compound  symmetry  case  method  result  expt.
ScHf2N3  P-3m1  -  isotropic Eliashberg theory in PBEsol  isotropic Migdal–Eliashberg critical temperature 2.7 K  -
Ti4SiN2  Cmcm  -  isotropic Eliashberg theory in r2SCAN  isotropic Migdal–Eliashberg critical temperature 0.6 K  -
Zr4AlGe  I422  -  isotropic Eliashberg theory in PBEsol  isotropic Migdal–Eliashberg critical temperature 0.2 K  -
HfTa3C4  Cmmm  spin-orbit: if heavy  Eliashberg theory (on r2SCAN's linear response, with PBEsol's spin-orbit correction)  isotropic Migdal–Eliashberg critical temperature 7.7 K; anisotropic Eliashberg Tc (r2SCAN, with any spin-orbit correction) 8.0 K; λ 0.78; ω_log (r2SCAN, with any SOC correction) 21.5 meV; γ (r2SCAN, with SOC correction if any) 9.44 mJ/(mol K²); clean-limit λL (r2SCAN, SOC-corrected where applicable) 40 nm  -
Er3Cu2Ga3  Cmcm  -  isotropic Eliashberg theory in r2SCAN  isotropic Migdal–Eliashberg critical temperature 0.2 K  -
Y8As4S3  C2/m  -  isotropic Eliashberg theory in r2SCAN  isotropic Migdal–Eliashberg critical temperature 0.1 K  -
Ti4BN2  Cmcm  spin-orbit: if heavy  isotropic Eliashberg theory in r2SCAN  isotropic Migdal–Eliashberg critical temperature 0.7 K  -
SrLa2Ga6  P6/mmm  -  isotropic Eliashberg theory in r2SCAN  isotropic Migdal–Eliashberg critical temperature 2.7 K  -
YO  Fm-3m  -  isotropic Eliashberg theory in PBEsol  isotropic Migdal–Eliashberg critical temperature 13.1 K  -
rock-salt scandium monosulphide  Fm-3m  -  isotropic Eliashberg theory in r2SCAN  isotropic Migdal–Eliashberg critical temperature 8.5 K  superconducting temperature = 4.8 K (by specific heat, on a polycrystal)
Sc2WC2  P-3m1  spin-orbit: if heavy  Eliashberg theory (on r2SCAN's linear response, with PBEsol's spin-orbit correction)  isotropic Migdal–Eliashberg critical temperature 0.0 K; anisotropic Eliashberg Tc (r2SCAN, with any spin-orbit correction) 0.2 K; λ 0.33; ω_log (r2SCAN, with any SOC correction) 20.4 meV; γ (r2SCAN, with SOC correction if any) 3.51 mJ/(mol K²); electron–phonon coupling constant times mean square phonon energy (r2SCAN, including any spin–orbit correction) 457 meV²  -
Nb3BeC  Cmcm  -  isotropic Eliashberg theory in r2SCAN  isotropic Migdal–Eliashberg critical temperature 0.2 K  -
Li4SrAl  P6/mmm  -  isotropic Eliashberg theory in r2SCAN  isotropic Migdal–Eliashberg critical temperature 0.5 K  -
ordered Ba0.5Ca0.5Cd2  P6/mmm  -  isotropic Eliashberg theory in PBEsol  isotropic Migdal–Eliashberg critical temperature 1.0 K  -
Li3TiIn4  P4/mmm  -  isotropic Eliashberg theory in r2SCAN  isotropic Migdal–Eliashberg critical temperature 1.0 K  -
Zr2NiGa3  Cm  -  isotropic Eliashberg theory in r2SCAN  isotropic Migdal–Eliashberg critical temperature 0.1 K  -
TiW7  P4/mmm  -  isotropic Eliashberg theory in r2SCAN  isotropic Migdal–Eliashberg critical temperature 0.0 K  -
Ti2NbO  Cmmm  -  isotropic Eliashberg theory in r2SCAN  isotropic Migdal–Eliashberg critical temperature 0.0 K  -
V5B6  Cmmm  -  isotropic Eliashberg theory in r2SCAN  isotropic Migdal–Eliashberg critical temperature 0.0 K  -
ScRhGa3  Pnma  spin-orbit: if heavy  isotropic Eliashberg theory in r2SCAN  isotropic Migdal–Eliashberg critical temperature 0.8 K  -
LiSc4Al3  Im-3m  spin-orbit: if heavy  isotropic Eliashberg theory in r2SCAN  isotropic Migdal–Eliashberg critical temperature 0.0 K  -
ScOsB2  Pnma  -  isotropic Eliashberg theory in r2SCAN  isotropic Migdal–Eliashberg critical temperature 2.9 K  superconducting temperature = 1.34 K (B2LuRu type)
Ca8Mg  I4/mmm  -  isotropic Eliashberg theory in r2SCAN  isotropic Migdal–Eliashberg critical temperature 0.0 K  -
Hf2TiN2  C2/m  -  isotropic Eliashberg theory in r2SCAN  isotropic Migdal–Eliashberg critical temperature 0.8 K  -